First-principles data

orthorhombic MgTe2O5 in Pbcn | r²SCAN+rVV10 | formation energy -1.7 eV atom⁻¹
rhombohedral CaGeTe2 in R-3m | r²SCAN | formation energy -0.9 eV atom⁻¹
Cd4TeSe3 in Pmm2 | r²SCAN+rVV10 | formation energy -0.7 eV atom⁻¹
rhombohedral Bi6TaO12 in R-3 | r²SCAN | formation energy -1.6 eV atom⁻¹
hexagonal Fe5Ir in P-62m | r²SCAN | formation energy 0.1 eV atom⁻¹
cubic GeV4S8 | HSEsol | formation energy -1.1 eV atom⁻¹
tetragonal BaCrN2 in I-42d | r²SCAN | formation energy -0.8 eV atom⁻¹
monoclinic Pd5Se4 in P2_1/c | r²SCAN | formation energy -0.3 eV atom⁻¹
monoclinic TlOH·H2O in P2_1/c | rev-vdW-DF2 | formation energy -0.9 eV atom⁻¹
tetragonal Li2CN2 in I4/mmm | r²SCAN+rVV10 | formation energy -0.8 eV atom⁻¹
HfSb in Cmcm | rev-vdW-DF2 | formation energy -0.5 eV atom⁻¹
orthorhombic MnTi2O5 in Cmcm | r²SCAN+U | formation energy -3.0 eV atom⁻¹
Na3ZrF7 in Cm, no spin | r²SCAN | formation energy -3.5 eV atom⁻¹
tetragonal Zr4NbTe4 in I4/m | r²SCAN+rVV10 | formation energy -0.9 eV atom⁻¹
monoclinic LiCaI3 in P2_1/m | r²SCAN+rVV10 | formation energy -1.6 eV atom⁻¹
orthorhombic CdGeN2 in Pna2_1 | r²SCAN+rVV10 | formation energy -0.2 eV atom⁻¹
orthorhombic Ba3AlF9 in Pnma | r²SCAN | formation energy -4.1 eV atom⁻¹
orthorhombic Ag2Se in Pnma | r²SCAN | formation energy -0.1 eV atom⁻¹; vs experimental value: Ag2Se (P212121): formation enthalpy = -37.67 kJ/mol
Sc3IrO in Cmcm | r²SCAN | formation energy -1.8 eV atom⁻¹
cubic CoNiGa2 in Fm-3m | r²SCAN | formation energy -0.3 eV atom⁻¹
trigonal Zn3MnS4 in P3m1 | HSE | formation energy -1.0 eV atom⁻¹
hexagonal PuRh3B2 in P6/mmm | r²SCAN | formation energy -0.7 eV atom⁻¹
tetragonal FePt2Be in I4/mmm | r²SCAN | formation energy -0.5 eV atom⁻¹
barite-type CsClO4 | r²SCAN | formation energy -0.8 eV atom⁻¹; vs experimental value: formation enthalpy = -443.1 kJ/mol, or -0.7654 eV/atom (298.15 K, evaluated thermochemical table)